Simulation summary

At the hybrid DFT (HSE06) level, Ti₂HgZnO₆ [#146] (uniaxial strain ∥ [0001]: +2.4%) shows a calculated energy band gap of 3.86 eV.
At the DFT (r2SCAN) level, PtGe2 [Fm-3m] shows a calculated energy band gap of 0.00 eV. When PtGe2 (Pnnm) is measured, the band gap is 0 eV (metallic, no gap).
At the HSE12s level, AgAuPdSr [#119] (keeping the CaPdAuAg lattice) shows a calculated energy band gap of 0.00 eV.
At the DD-PBE0 level, HfTi3Si2C6 [P3m1] (+0.75% biaxial strain in the (0001) plane) shows a calculated energy band gap of 1.21 eV.
According to hybrid DFT (HSE06), tantalum (Ta) [#229] (uniaxial strain ∥ [001]: +1%) has a calculated energy band gap of 0.00 eV. Experiment gives unstrained Ta (Im-3m) a band gap of 0 eV (a metal, no gap).
According to WC, Ga₂LaBaGe₂ [#164] has a calculated energy band gap of 0.00 eV.
At the DFT (LDA) level, AgCu₃Cl₄ [#121] (ε_biax = -0.8% in the (001) plane) shows a calculated energy band gap of 0.29 eV.
At the HSE06+D3 level, hafnium trisulfide (HfS₃) [#11] (uniaxial strain ∥ [100]: +2%) shows a calculated energy band gap of 1.89 eV. In experiments on unstrained HfS3 (ZrSe3 type, P21/m), the optical gap is 2.8 eV (optical absorption).
At the SCAN level, Ga₃In₂P₂As₃ [#44] (+2% equibiaxial strain in (001), other strain components zero) shows a calculated energy band gap of 0.30 eV.
According to DD-RSH-CAM, Pb3SnS4 [Amm2] (+0.8% biaxial strain in the (001) plane) has a calculated energy band gap of 1.39 eV.
According to mTASK, cadmium cyanamide (CdCN₂) [#166] has a calculated energy band gap of 3.61 eV.
At the hybrid DFT (HSE06) level, NiPdBaSi [#160] (keeping the BaPdNiGa lattice) shows a calculated energy band gap of 0.00 eV.
According to evGW@r²SCAN, SnHgLi₂SeTe₃ [#8] (uniaxial ε_[010] = +2.4%, ε⊥ = 0) has a calculated energy band gap of 1.47 eV.
At the RS-DDH level, ZnCdMgTe₂Se [#5] shows a calculated energy band gap of 2.20 eV.
At the hybrid DFT (HSE06) level, Hg₄MgSe₅ [#119] (keeping the MgHg₄S₅ lattice) shows a calculated energy band gap of 0.68 eV.
According to DFT (PBEsol), Cd2OS [Pnma] has a calculated energy band gap of 0.00 eV.
At the hybrid DFT (HSE06) level, aluminum nitride (AlN) [#160] shows a calculated energy band gap of 5.13 eV. Experiment gives AlN (wurtzite, P63mc) a band gap of 6.23 eV (direct).
According to HISS, SrMg2H6 [P-31m] (-0.75% biaxial strain in the (11-20) plane) has a calculated energy band gap of 4.47 eV.
According to r²SCAN+D3(BJ), BiNO₂F₆ [#65] (pressure: 6 GPa) has a calculated energy band gap of 3.60 eV.
According to r²SCANh, Mg₄K₂Cs₂SbP₃ [#107] has a calculated energy band gap of 2.08 eV.
According to DD-PBE0, Ca₂AsF [#59] has a calculated energy band gap of 1.98 eV.
According to hybrid DFT (HSE06), TlLiRb₂Cl₆ [#225] has a calculated energy band gap of 2.92 eV.
According to HSEsol+SOC, Cs2GeP2 [Ibam] (-1.2% biaxial strain in the (100) plane) has a calculated energy band gap of 1.86 eV.
At the HISS level, Zn4SeS2Te [Cm] shows a calculated energy band gap of 2.14 eV.